crystal; space group; system; experimental value; functional; result
MoWS2Se2; Cm; -; MoWS2Se2 (alloy, P63/mmc): optical gap = 1.74 eV (nanostructure, UV-Vis absorbance); HISS+SOC; calculated band gap 1.5 eV
Sr4YSc7O16; Pm; -; -; r2SCAN+D3(BJ)-ATM; "mean electronic relative permittivity 4.145; long-wavelength refractive index (mean over directions) 2.036"
SrAg2S2; I41/amd; +2% uniaxial strain along [110]; -; DFT-HSE06; calculated band gap 3.0 eV
Mg3Y3PtSi2; P-62m; -; -; optB86b-vdW; volume 21 Å³ per atom